First-principles data

Compound  Space group  System  Functional  V/N [Å³ per atom]  experiment
L10 PdZn  -  +2% uniaxial strain along [100]  PW91  14.4  unstrained PdZn (P4/mmm): volume = 14.06 Å³/atom (diffraction)
SrMnBi<sub>2</sub>  I-4m2  +1.5% uniaxial strain along [110]  PBEsol  28.5  unstrained SrMnBi2 (I4/mmm): volume = 30.32 Å³/atom (diffraction)